SnSiGe2 (space group Pmc21, orthorhombic) by hybrid DFT (HSE06) => theoretical smallest direct gap 0.399 eV
sodium bifluoride (space group Pnnm, orthorhombic), (001) face, d_slab = 5.2 Å by DFT (LDA) => theoretical smallest direct gap 6.154 eV
InAlO3, (100) film, about 10 Å thick (on the ordered crystal's own axes), with S for the outermost O by DFT (r2SCAN) => theoretical smallest direct gap 2.201 eV
SnCd2GeAs4 (space group I-4, tetragonal), (100) face, d_slab = 6.0 Å by DFT (r2SCAN) => theoretical smallest direct gap 1.218 eV
LiO (space group P-6m2), (11-20) surface, 4.7 Å film by HSE12 => theoretical smallest direct gap 3.917 eV; vs measured: bulk LiO (P63/mmc): optical gap = 3.0 eV (powder, 295 K, UV/Vis diffuse reflectance)
BeNaP (space group P4/nmm, tetragonal), (100) face, d_slab = 13.1 Å by sX-LDA => theoretical smallest direct gap 1.574 eV
GeSi3 (space group Pmmn, orthorhombic), (001) face, H-passivated thin film, t = 5.5 Å by DFT (LDA) => theoretical smallest direct gap 2.070 eV
BiLi9Sb2 (space group Immm, orthorhombic) by DFT-PBEsol => theoretical smallest direct gap 0.697 eV
magnesium iodide (space group R-3m, rhombohedral), ultrathin sheet, 2 layers thick by r²SCAN+rVV10 => theoretical smallest direct gap 4.564 eV
HfKO3 (space group C2/c, monoclinic), (010) face, d_slab = 11.4 Å by HSE12s => theoretical smallest direct gap 1.067 eV
TlRbS (space group P3m1, trigonal), (11-20) face, d_slab = 6.4 Å by hybrid DFT (HSE06) => theoretical smallest direct gap 2.254 eV
LaCoN3 (space group P-1), (100) surface, 16.2 Å film by BLYP => theoretical smallest direct gap 0.377 eV
BaV2O6 (space group P21/c), (010) surface, 10.6 Å film by DFT-PBEsol => theoretical smallest direct gap 2.151 eV
cesium calcium iodide (space group R-3c, rhombohedral), (10-10) face, d_slab = 5.0 Å by hybrid DFT (HSE06) => theoretical smallest direct gap 5.033 eV
Cd3MgSTe3 (space group P3m1, trigonal), (11-20) face, d_slab = 4.5 Å by mBEEF => theoretical smallest direct gap 2.813 eV
SnCs2Cl3Br (space group I4mm, tetragonal), (100) face, d_slab = 13.7 Å by HISS+SOC => theoretical smallest direct gap 2.725 eV